Computed values

GeSi$_{3}$ (R3m), at 1 GPa by PET-OMAD-S (machine-learned potential) (remark: without LO-TO splitting) -> highest-frequency Γ mode without LO–TO splitting 495 cm⁻¹; vs experiment: Si0.75Ge0.25 (diamond-type random alloy, Fd-3m): highest zone-centre phonon 502 cm⁻¹ (film, 300 K, Raman scattering)